Computed values

AlSnSe3 in P-31m was studied in HSE06+D3(BJ), where its theoretical lowest direct band-gap energy E_dir equals 1.629 eV.
Rb2ZrCl2I4 in C2/m (+1.5% biaxial strain in the (001) plane, other dimensions held) was studied in r2SCAN+D3(BJ)-ATM+SOC, where its theoretical lowest direct band-gap energy E_dir equals 2.261 eV.
Within OFR2, CsLuS2 in R-3m is found to have a theoretical lowest direct band-gap energy E_dir of 2.762 eV.
Within GW (G0W0@HSE06), InAlN2 in R3m (-1.6% biaxial strain in the (10-10) plane) is found to have a theoretical lowest direct band-gap energy E_dir of 2.358 eV. In experiments on Al0.5In0.5N (alloy, wurtzite, P63mc), the optical gap is 2.56 eV (film, sputtered on sapphire, degenerate n-type 10^20-10^21 cm-3, Burstein-Moss shifted).
Within DFT-PBEsol, BaCF in C2/m is found to have a theoretical lowest direct band-gap energy E_dir of 3.433 eV.
ZrMo2O8 in C2/c (-0.75% uniaxial strain along [001]) was studied in LC-ωPBE, where its theoretical lowest direct band-gap energy E_dir equals 9.952 eV.
Within DD-RSH-CAM, Al2GaN3 in R3 is found to have a theoretical lowest direct band-gap energy E_dir of 5.504 eV. Experiment gives Al2GaN3 (alloy, P63mc) a band gap of 4.87 eV (film, optical transmittance and reflectance).
Within HISS+SOC, SnCdSe2 in P63mc is found to have a theoretical lowest direct band-gap energy E_dir of 1.838 eV.
Sn2OFBr in Cmme (+3.6% shear strain between [010] and [001]) was studied in DSH, where its theoretical lowest direct band-gap energy E_dir equals 3.103 eV.
Ag2CdSnBr6 in R3 (on the lattice of Na2CdSnBr6) was studied in GW (G0W0@r2SCAN), where its theoretical lowest direct band-gap energy E_dir equals 3.776 eV.
Ti2Pt2GeSi in P-4m2 was studied in DFT-HSE06, where its theoretical lowest direct band-gap energy E_dir equals 1.673 eV.
TiGe3C4 in P3m1 was studied in LC-ωPBE, where its theoretical lowest direct band-gap energy E_dir equals 6.979 eV.
LiThNSe in R-3m (+2.25% shear strain between [11-20] and [1-100]) was studied in DFT-r2SCAN, where its theoretical lowest direct band-gap energy E_dir equals 2.306 eV.
CH5NO2 in Pc (at 4 GPa) was studied in DD-RSH-CAM, where its theoretical lowest direct band-gap energy E_dir equals 9.054 eV.
In2C3N6 in C2/m (on the lattice of Y2C3N6) was studied in DFT-PBEsol, where its theoretical lowest direct band-gap energy E_dir equals 0.743 eV.
Within HSE12, MgTiO3 in Cmc2_1 is found to have a theoretical lowest direct band-gap energy E_dir of 4.634 eV. Experiment gives MgTiO3 (geikielite, R-3) a band gap of 3.7 eV.